Calculated properties

crystal; space group; system; method; remark; result; observed
Bi₂AsSe₂; #12; -; r²SCAN+D4; doubtful: it includes the strain energy of another functional's geometry; formation energy from the elements -0.28 eV atom⁻¹; -
monoclinic NO₂; -; at 6 GPa; PET-MAD-S 1.6+D3(BJ) (machine-learned potential); without LO-TO splitting; highest-frequency Γ mode without LO–TO splitting 1821 1/cm; NO2 (Im-3) at ambient pressure: highest zone-centre phonon 1724 cm⁻¹ (Raman)
Zn₂Si₂PAs₃; #5; +3% biaxial strain in the (001) plane, other dimensions held; evGW0@r²SCAN; -; calculated minimum vertical band gap 1.815 eV; -
Mg3ZnO4; P3m1; -; HSEsol; -; calculated bandgap energy 3.74 eV; -
CuScO₂; #33; -; HSE06; -; calculated minimum vertical band gap 2.695 eV; CuScO2 (3-layer polytype, R-3m): optical gap 3.88 eV (powder, UV-vis absorption spectra)
LaPbO₂Br; #107; -; LDA; -; hole effective mass m_h* harmonically averaged over directions 2.741 m₀; -
Sc₂In₂S; #166; -; PET-MAD-S 1.6 (machine-learned potential); -; atomic volume 22.3 Å³ per atom; -
Bi₂S₂Se; #166; -; rev-vdW-DF2; -; "hole effective mass m_h* harmonically averaged over directions 0.255 m₀; G_Hill 23.14 GPa; aggregate Young's modulus Y (VRH) 57.61 GPa; elastic stiffness constant C11 87.25 GPa; elastic stiffness constant C12 26.54 GPa"; -
Rh₃CoGa₂; #10; -; PBEsol; doubtful: it relaxed to a cell whose proportions differ from the given one's by over 8%; formation energy from the elements -0.42 eV atom⁻¹; -
MgZnHfO4; Imma; -; HSE06+BSE; -; refractive index n at 589 nm with electron-hole interaction 1.971; -
AlZn; Cm; on the lattice of AlCu; HSE06; -; calculated bandgap energy 0.00 eV; -
Pb₅Se₄Te; #71; -; SCAN+rVV10; doubtful: it includes the strain energy of another functional's geometry; formation energy from the elements -0.51 eV atom⁻¹; -
Mg₆CdZnSe₈; #123; -; r2SCAN; -; "theoretical density 4.799 g cm⁻³; average distance from each atom to its closest neighbor 2.700 angstrom; unit-cell parameter a 5.495 angstrom; lattice parameter c 10.95 angstrom; mean distance d_avg of the 6 nearest atoms from the Se site 2.744 angstrom"; -
Li₂BeZnSb₂; #115; -; r²SCAN+D3(BJ); -; calculated bandgap energy 1.17 eV; -
YFI₂; #194; -; rVV10; without LO-TO splitting; highest-frequency Γ mode without LO–TO splitting 281 1/cm; -
CoTe₅; #10; at 3 GPa; PBEsol; without LO-TO splitting; highest-frequency Γ mode without LO–TO splitting 248 1/cm; -